Computed values

[GGA-PBEsol] monoclinic Al2GaInP4 (space group Pm, no. 6): cell parameter a = 6.456 Å, unit cell dimension b = 3.921 Å, cell length c = 6.794 Å
[DFT-LDA] Y4AgHg2In (space group R-3m): density of electronic states g(E) within roughly 0.2 eV on either side of the Fermi level = 1.037 states/eV per atom
[WC] WMoAl10 (space group P312), Zn substituting for Al (site 4 of 5), 1 in 40 (remark: doubtful: it includes the strain energy of another functional's geometry): energy of substitution = 0.37 eV
[GGA-PBE] Ga2NAs (space group R3m), (11-20) surface, 5.4 Å film: surface energy per unit area = 0.39 J m-2
[GGA-PBEsol] tetragonal Mn2NdSi2 (space group I4/mmm, no. 139): average volume per atom = 15.7 A^3/atom; vs experiment: volume 16.80 Å³/atom (diffraction)
[rev-vdW-DF2] rhombohedral NiMnSe2 (space group R3m, no. 160), nanosheet, 2 layers: calculated energy gap = 0.00 eV
[GGA-PBE] WC-type TaN, (11-20) slab, 8.9 Å film: nearest-neighbor distance averaged over all atoms = 2.160 Å, film thickness t from the outermost nuclear positions = 7.197 Å, shortest nearest-neighbor distance = 2.062 Å
[PBE+D3(BJ)] alpha-V2O5 (space group Pmmn, no. 59), nanosheet, 1 layer: cleavage energy Ecl = 0.41 J m-2
[GGA-PBEsol] KCrSb2S7 (space group C2): average volume per atom = 27.5 A^3/atom
[revPBE] orthorhombic Ti3TaSi4 (space group Pmmm, no. 47): density of electronic states g(E) within roughly 0.4 eV on either side of the Fermi level = 0.603 states/eV per atom
[PBE0@PBE] CdHgBe2S4 (space group P3m1), (11-20) surface, 9.3 Å film: electron affinity = 3.35 eV
[r²SCAN] cubic NiSiAs (space group F-43m, no. 216), (110) slab, 9.9 Å film: calculated energy gap = 0.00 eV